Calculated properties

crystal	space group	case	method	bulk modulus [GPa]	expt.
ordered Mg0.5Zn0.5Se	No. 156	-	DFT-LDA	60	-
zinc-blende boron monoarsenide	-	-	DFT (PBEsol)	140	bulk modulus 148 GPa (zinc blende)
cubic BaCl2	Fm-3m	-	DFT (PBEsol)	34	BaCl2 (Pnma): bulk modulus 47.2 GPa
W3Ni	No. 221	-	EAM (force field)	155	-
zinc-blende indium monoantimonide	-	at 4 GPa	DFT (PBEsol)	61	InSb (zincblende, F-43m) at ambient pressure: bulk modulus 48.3 GPa
CaCd	No. 166	-	PET-OMAD-S (machine-learned potential)	36	-
VMoN2	Imm2	-	PET-OMat-S (machine-learned potential)	357	-
rock-salt scandium(III) nitride	-	-	r2SCAN meta-GGA	214	bulk modulus 221 GPa (powder, synchrotron XRD in a diamond anvil cell to 53.9 GPa)
Be (beryllium)	No. 194	at 6 GPa	DFT (PBE)	145	Be (P63/mmc) at ambient pressure: bulk modulus 114.74 GPa (298 K)
HfTi2CN2	No. 156	-	PET-MAD-S 1.6 (machine-learned potential)	245	-
rutile-type silicon(IV) oxide	-	-	DFT (PBEsol)	295	bulk modulus 288 GPa (stishovite, isothermal, static compression)
ordered Sc0.5In0.5N	No. 115	-	DFT (PBEsol)	141	-
Ca4SeO3	No. 221	-	DFT-LDA	91	-
C40 VSi2	P6222	-	PET-OMAD-S (machine-learned potential)	176	bulk modulus 167.2 GPa (single crystal, Hill average of measured single-crystal elastic constants)
In2AlPSb2	No. 119	-	PET-OMAD-S (machine-learned potential)	51	-
CsCl-type SiRu	No. 221	-	DFT (PBEsol)	277	-